{"formula": "clean Ru(0001) surface", "case": "C atom (in C12H13Ru; bonded to 2 H and 2 C; one of 2 alike) of reacted (benzene)(1,3-cyclohexadiene)ruthenium (split into C12H13Ru (on Ru) and H (on Ru)), coverage 0.99 per nm²", "xc": "PBEsol ΔSCF on r2SCAN+rVV10 geometries", "remark": "its lab check passed, but had no case like this; other products may be lower; the hole is probably overscreened in this small cell; a charge-transfer final state, so the main line may lie higher", "core-level C 1s binding energy (from the Fermi level, calibrated to one measured line) [eV]": 285.03}
{"formula": "interstitial H near the interface of amorphous Al2O3 on amorphous InGaZnO4", "case": "0.5 Å into the amorphous InGaZnO4 from interface 1, bonded to 1 O at charge +1, bonded to 1 Ga + 1 Zn at charge -1, Fermi level at the VBM of amorphous InGaZnO4, against H2 molecules", "xc": "r²SCAN", "remark": "one site in one model; not checked against measurements", "formation energy (charge +1) [eV]": -2.78, "formation energy (charge 0) [eV]": 2.24, "formation energy (charge -1) [eV]": 3.17}
{"formula": "polar orthorhombic (Pca21) ZrO2 with Si on 12.5% of the cation sites, with the dopants filling adjacent cation planes in turn, normal to the polar phase's a axis", "case": "stress-free, Zr28Si4O64 cell, single domain, axis 1 the long one and 3 along the polarization as counted from fluorite", "xc": "r²SCAN", "remark": "not checked against measurements", "elastic constant C44 [GPa]": 80, "elastic constant C55 [GPa]": 60, "elastic constant C66 [GPa]": 100}
{"formula": "the Σ11 (77-1)/(-5-57)[1-10] asymmetric tilt grain boundary in rock-salt TiN", "xc": "r²SCAN", "shortest N-N distance [Å]": 2.48, "shortest N-Ti distance [Å]": 1.99, "shortest Ti-Ti distance [Å]": 2.75}
{"formula": "Cl_Ni substitution at the Σ3 (112)[1-10] STGB in CsCl-type NiAl", "case": "1.24 solute atoms per nm²", "xc": "PBEsol", "remark": "not checked against measurements", "segregation energy from the same sort of site in bulk NiAl (negative if bound) (most stable site) [eV]": -0.54}
{"formula": "Hf(N(CH3)2)Cp adsorbed on Hf/N-terminated HfN(100)", "xc": "optB88-vdW//rev-vdW-DF2", "remark": "the same calculation in rev-vdW-DF2 missed its lab check; the program warned about an electronic state", "formation energy (against Hf(s), CH4(g), NH3(g) and H2(g)) [eV]": 4.35}
{"formula": "Si2N2O (disilicon dinitride oxide)", "sg": "Cmc21", "case": "tin at the silicon position (SnSi), net spin 1 μB at charge -1 and 0 μB at charge -2", "xc": "DD-r2SCAN", "remark": "one charge is never the lowest (negative U); such values missed their lab check", "relaxation energy (charge -1, from the geometry of charge -2) [eV]": 2.27, "relaxation energy (charge -2, from the geometry of charge -1) [eV]": 1.98}
{"formula": "C", "sg": "Fd-3m", "case": "in uniaxial strain normal to (100), lateral lattice held", "xc": "RPBE", "true tensile stress (at 18% tensile strain) [GPa]": 143.8, "true tensile stress (at 21% tensile strain) [GPa]": 160.3, "true tensile stress (at 24% tensile strain) [GPa]": 175.0, "true tensile stress (at 27% tensile strain) [GPa]": 187.8, "true tensile stress (at 30% tensile strain) [GPa]": 198.8}
{"formula": "MoO(OH)(ads) → MoO(ads) + OH(ads) on hexagonal MoSi2(10-11) (Si termination)", "xc": "RPBE//rev-vdW-DF2", "remark": "the barrier may be far too high, as the path may not begin at the reactant's lowest pose", "activation barrier from the adsorbed reactant [eV]": 0.96}
{"formula": "HfZrO4 (HZO)", "sg": "P21", "case": "copper at the hafnium position (CuHf), an ordered alloy, in the growth that favours it most, with chemical potentials relative to the elements of -0.47 eV for Cu and -9.21 eV for Hf", "xc": "r2SCAN with HSE06 band edges", "remark": "not checked against measurements", "formation energy with Fermi level at valence band top (charge -3) [eV]": 10.12, "formation energy with Fermi level in mid gap [eV]": 0.62}
{"formula": "gas-phase reaction Si(CH3)3(OCH3) + cyclo[OSiH2OSiH2OSiH2] → Si(CH3)3(OSiH2OSiH2OSiH2OCH3)", "case": "second reactant: a molecular model of a siloxane ring of three Si; surface modeled: silica", "xc": "ωB97M-V//ωB97X-D3(BJ)", "Eckart tunneling factor at the highest transition state (100 °C)": 1, "Eckart tunneling factor at the highest transition state (200 °C)": 1, "Eckart tunneling factor at the highest transition state (300 °C)": 1, "Eckart tunneling factor at the highest transition state (400 °C)": 1}
{"formula": "polar o-HfO2 with 12.5% of the cations replaced by Lu and 3.12% of the O sites left vacant as compensation", "case": "stress-free, one quasi-random Hf28Lu4O62 cell, uniform polarization reversal with the polar and spacer layers swapping roles", "xc": "r2SCAN+rVV10", "remark": "not checked against measurements", "switching barrier [meV per formula unit]": 50.9, "energy of the reversed state relative to the start, with the dopants left in place [meV per formula unit]": 35.9, "spontaneous polarization (half the charge switched along c) [μC/cm²]": 45.0}
{"formula": "Al2CaZn2", "sg": "I4/mmm", "xc": "r²SCAN", "lattice constant a [Å]": 4.1043, "lattice constant c [Å]": 11.2719, "experiment": "a = 4.127, c = 11.671 Å"}
{"formula": "gas-phase reaction Al(N(CH3)2)2(hfac) → Al(CH3NCH2)(hfac) + HN(CH3)2", "case": "hfac: hexafluoroacetylacetonate", "xc": "transition-state theory on ωB97M(2)//PBE0-D3(BJ) with Lindemann falloff", "remark": "the same calculation in ωB97M-V missed its lab check on main-group rates; the saddle lies below the separated products", "log10 of the rate constant in s⁻¹ (300 °C, in 100 Pa of N2)": -8.5}
{"formula": "bilayer of WSSe (S-W-Se from the bottom) on MoSSe (Se-Mo-S from the bottom) sliding from AbA BaB to AbA CbC stacking", "case": "sites lettered from the bottom, anions in capitals, strained to a common lattice", "xc": "optB86b-vdW", "remark": "not checked against measurements; sensitive to the choice of valence shells", "interlayer binding energy (in AbA BaB stacking) [meV/Å²]": 24.85, "sliding barrier (out of AbA BaB stacking) [meV per unit cell]": 18.80, "sliding barrier per area (out of AbA BaB stacking) [meV/Å²]": 2.083, "sliding barrier (out of AbA CbC stacking) [meV per unit cell]": 8.86, "peak interlayer shear stress (out of AbA BaB stacking) [MPa]": 490}
{"formula": "bare W(110) versus amorphous Si3N4 with 4.3 NH2 and 4.3 NH per nm²", "case": "initial uptake of Mo(CO)6 after the inhibitor (dimethylamino)trimethylsilane (100 Pa; a layer with a one-molecule gap in each cell wherever it stays), precursor at 10 Pa", "xc": "transition-state theory on r2SCAN+rVV10 (no better than guessing on published processes)", "remark": "this method missed its lab check on sticking probabilities; first steps on ideal surfaces, not a film's selectivity; one patch of a glass that a learned potential made; the slab has a lower form; this approach missed its lab check on selectivity; uptake on W(110) may be too high", "log10 of the uptake rate on W(110) over that on Si3N4 (150 °C)": 11.8, "log10 of the uptake rate on W(110) over that on Si3N4 (250 °C)": 10.3, "log10 of the uptake rate on W(110) over that on Si3N4 (350 °C)": 9.3}
{"formula": "gaseous AsHPh", "case": "name: hydrido(phenyl)arsenic", "xc": "r2SCAN-D4//ωB97X-D3(BJ)", "remark": "not checked against measurements", "vertical ionization energy [eV]": 7.72, "adiabatic ionization energy [eV]": 7.66, "vertical electron affinity [eV]": 1.36, "adiabatic electron affinity [eV]": 1.42, "anion vertical detachment energy [eV]": 1.41}
{"formula": "SiO2 model cluster Si(OH)F2-OSiH3 at the third transition state of its silicon–oxygen bond cleavage by H3PO4 in aqueous medium", "case": "3 further explicit waters, etchant at 1 mol/L, associative path; at this point: Si-O breaks", "xc": "B3LYP-D4/C-PCM", "Si-O distance (bond to the leaving group) [Å]": 2.300, "magnitude of the imaginary frequency [cm-1]": 159}
{"formula": "amorphous SiO2 surface at a coverage of 4.1 Si-CH3 groups per nm²", "case": "Al atom (in C4H10Al; bonded to 2 C, and to O of the surface) of reacted AlEt3 (split into C4H10Al (on O) and C2H5 (on Si)), coverage 0.69 per nm²", "xc": "r2SCAN ΔSCF on r2SCAN+rVV10 geometries", "remark": "not checked against measurements; one small patch, and a learned potential made the glass; other products may be lower", "core-level Al 2p3/2 binding-energy shift (relative to Al bonded to 3 C in gaseous AlEt3) [eV]": 0.22, "initial-state part of the Al 2p3/2 shift (relative to Al bonded to 3 C in gaseous AlEt3) [eV]": 0.74, "final-state (screening) part of the Al 2p3/2 shift (relative to Al bonded to 3 C in gaseous AlEt3) [eV]": -0.52}
{"formula": "Cl + Tl system (two neutral atoms in free space)", "case": "lowest electronic state found, the interaction energy over the bare nuclei's repulsion", "xc": "scalar-relativistic r2SCAN", "remark": "not checked against measurements", "screening function (0.7 Å apart)": 0.0233, "screening function (0.8 Å apart)": 0.0161, "screening function (0.9 Å apart)": 0.0112}
{"formula": "amorphous Si3N4 with surface densities of 4.3 NH2 and 4.3 NH per nm²", "case": "reaction N-H* + MoCl5 → N-MoCl4* + HCl at a full inhibitor layer of butylamine (bound by BuNH2 → C4H11N*; 1.7 per nm²), 1.16 nm² cell, gas at 10 Pa", "xc": "transition-state theory on HSE06-D3(BJ)//r2SCAN+rVV10", "remark": "not checked against measurements; an unconfirmed saddle; its edge-sharing tetrahedra may be unusually reactive; its electronic state is in doubt; one patch of a glass that a learned potential made; the slab has a lower form; with estimated vibrations", "Arrhenius activation energy of the reaction from the adsorbed state (400 °C) [eV]": 0.90, "log10 of the rate constant of the reaction from the adsorbed state in s⁻¹ (400 °C)": 6.4}
{"formula": "Ir(cyclo[CCHCHCHCH])(CO)2 adsorbed on Ir(111)", "xc": "optB88-vdW//rev-vdW-DF2", "remark": "the same calculation in rev-vdW-DF2 missed its lab check", "formation energy (against Ir(s), CH4(g), H2O(g) and H2(g)) [eV]": 6.86}
{"formula": "gas-phase dissociation InMe2(vinyl)⁺ → InMe2⁺ + C2H3", "xc": "ωB97M-V//ωB97X-D3(BJ)", "remark": "not checked against measurements", "dissociation energy at 0 K [eV]": 0.76}
{"formula": "amorphous In-Ga-Zn oxide (In:Ga:Zn = 1:3:6)", "case": "In atom (bonded to 5 O; 2.80 Å from the defect) at interstitial H (charge -1; as a hydroxyl; nearest metals Zn at 2.4 Å, Zn at 2.4 Å, Zn at 2.6 Å, Ga at 2.7 Å and Ga at 2.8 Å)", "xc": "r²SCAN", "remark": "such values missed their lab check, which had only other elements; a learned potential made the glass; metals trap two of the electrons, and in HSE06 such forms are almost never as stable as charge +1; includes a lasting rearrangement of the glass", "quadrupole coupling C_Q of ¹¹⁵In [MHz]": 136, "field-gradient asymmetry η": 0.55}
{"formula": "SiO2 on Si(110)", "case": "Si atom (bonded to 1 H at 1.58 Å, 1 O at 1.64 Å and 2 Si at 2.32 to 2.37 Å; bonded to the added H; 0.7 Å into the Si from the interface) at interstitial H (charge +1; 1.2 Å into the Si from the interface) in a stack", "xc": "r2SCAN ΔSCF on HSE06 geometries", "remark": "atoms' shifts narrowly missed their lab check; one small model of the interface; includes a wider rearrangement of the stack; the frozen core made Si's shifts 12% too large in test molecules", "core-level Si 2p binding-energy shift (relative to the mean line inside the Si without the defect) [eV]": 2.04}
{"formula": "anatase TiO2 with 1 Be for Ti and 1 interstitial Be in 16 formula units", "case": "lowest arrangement found, stress-free, space group P1, the ideal anatase cell's axes a ≤ b", "xc": "r2SCAN+rVV10", "remark": "this method missed its lab check; the cell is polar, so this may be a frozen ferroelectric's response", "soft-mode frequency along a [cm-1]": 256, "soft-mode frequency along b [cm-1]": 237, "soft-mode frequency along c [cm-1]": 338, "soft-mode share of the ionic permittivity along a": 0.13, "soft-mode share of the ionic permittivity along b": 0.18, "soft-mode share of the ionic permittivity along c": 0.13}
{"formula": "gas-phase dissociation Se(OH)(OEt) → Se(OH) + OEt", "xc": "CCSD(T)//ωB97X-D3(BJ)", "remark": "not checked against measurements; a structure keeps a stray imaginary mode", "bond dissociation energy at 0 K [eV]": 2.52}
{"formula": "non-crystalline In–Ga–Zn oxide with [In]:[Ga]:[Zn] = 10:1:1", "case": "O atom (bonded to 4 In; 3.15 Å from the defect) at an O vacancy (charge 0; the missing O was bonded to 3 In; nearest metals In at 1.8 Å, In at 1.8 Å, In at 3.0 Å, In at 3.2 Å and In at 3.5 Å)", "xc": "LAK on r2SCAN geometries", "remark": "such values missed their lab check; a learned potential made the glass", "quadrupole coupling C_Q of ¹⁷O [MHz]": 2.97}
{"formula": "fcc rhodium", "case": "substitutional cobalt atom (CoRh)", "xc": "PBEsol", "local moment on the solute [μB]": 1.6, "change in the total moment from the defect [μB]": 2.1}
{"formula": "gas-phase dissociative ionization e⁻ + SH(NEtMe) → S(NEtMe) + H⁺ + 2 e⁻", "xc": "PBE0-D3(BJ)//ωB97X-D3(BJ)", "remark": "not checked against measurements", "thermochemical threshold energy at 0 K [eV]": 16.42}
{"formula": "SiCl adsorbate on Mo(321)", "xc": "rev-vdW-DF2", "remark": "this method missed its lab check; some starts fell apart, so it may be short-lived", "formation energy (against SiH4(g), HCl(g) and H2(g)) [eV]": -2.83}
{"formula": "CuZn", "sg": "Pm-3m", "case": "(112) APB, with a shift of 1/2[11-1]", "xc": "RPBE on r2SCAN geometries", "remark": "the same calculation in r2SCAN missed its lab check", "fault energy [mJ/m²]": 101}